compound & symmetry & system & experiment & theory & result \\
\hline
tetragonal Mg2TeS & I-42d, #122 & - & - & r2SCAN & electronic dielectric permittivity εel (r2SCAN meta-GGA) 4.52 \\
tetragonal Tl2Ag2TiS4 & I-42m, #121 & - & - & HSE06 with spin-orbit coupling & Eg,dir − Eg (HSE06+SOC) 0.27 eV; HSE06 energy gap without minus with spin-orbit interaction 0.17 eV \\
orthorhombic Ho2CuS & Cmcm, #63 & - & - & r2SCAN & B0 90 GPa \\
(101) orthorhombic HfCoGe surface & Pnma, #62 & - & - & r2SCAN & work function 3.74 eV \\
MgHgSn2P4 & I-4 & - & - & r²SCAN+rVV10 & atomic volume 24.9 Å³ per atom \\
HfOs & Pm-3m & - & - & r2SCAN & elastic shear modulus 131 GPa; Young's modulus 332 GPa \\
(11-20) rhombohedral La2NiCoO6 surface & R-3, #148 & - & - & r2SCAN & surface energy 1.28 J m-2 \\
orthorhombic CuCdAlS3 & C222, #21 & - & - & HSE06 & net magnetic moment μ 0.00 μB per atom \\
Hf3SnO8 & P2 & - & - & HSE06 & calculated smallest direct gap 5.65 eV; calculated energy gap including spin-orbit interaction 5.52 eV; D_calc 8.90 g/cm³; formation energy ΔEcp relative to the most competing phases 31 meV/atom \\
Rb16CoFe15F48 & Fmmm & - & - & r²SCAN+U & site magnetic moment (max.) 3.44 Bohr magnetons; spontaneous magnetization 0.01 T; energy gain of the FM state over the most stable alternative spin configuration -33 meV per magnetic atom \\
NdFeO3 & Pnma & - & volume = 11.82 Å³/atom (293 K, diffraction) & HSE06 & atomic volume 11.8 Å³ per atom \\
rhombohedral PtICl & R-3m, #166 & - & - & HSE06 & calculated smallest direct gap 2.23 eV \\
(001) orthorhombic Y2Ge surface & Pnma, #62 & - & - & r2SCAN & surface energy 1.07 J m-2 \\
TaWB & Cmcm & - & - & r2SCAN & E_f -0.59 eV atom⁻¹ \\
(010) monoclinic InIrO4 surface & P2/c, #13 & - & - & r2SCAN & work function 5.40 eV \\
orthorhombic RbMgAuS2 & Cmme, #67 & neutral vacancy on the S sublattice (V_S), S-rich & - & r2SCAN & defect formation enthalpy ΔHf 2.53 eV \\
orthorhombic Zn2GaO2N & Cmc21, #36 & interstitial H atom (H_i) & - & the study of a defect (r²SCAN, against HSE06's band edges) & defect formation energy for a midgap Fermi level, minimized over the allowed atomic chemical potentials 0.47 eV \\
MnSiO3 & P21/c & - & volume = 11.39 Å³/atom (diffraction) & r²SCAN+U & atomic volume 11.5 Å³ per atom \\
orthorhombic NaTe & Pbcn, #60 & - & - & r²SCAN+rVV10 & atomic volume 29.7 Å³ per atom \\
Hf5N2 & C2/c & (510) surface & - & r²SCAN+rVV10 & work function 4.11 eV \\
Sr2Rh5B4 & Fmmm & - & - & r2SCAN & E_f -0.64 eV atom⁻¹ \\
TlInS2-III & - & - & - & the study of doping limits (r²SCAN, against HSE06's band edges) & n-type doping limit (E_CBM − EF) -0.34 eV; p-type Fermi level limit above Ev -0.16 eV \\
CaBe2Ge2-type SrPd2Sb2 & - & - & - & r2SCAN & atomic volume 23.5 Å³ per atom \\
(100) antiperovskite Sc3InC surface & Pm-3m, #221 & - & - & r²SCAN+rVV10 & surface energy 1.76 J m-2 \\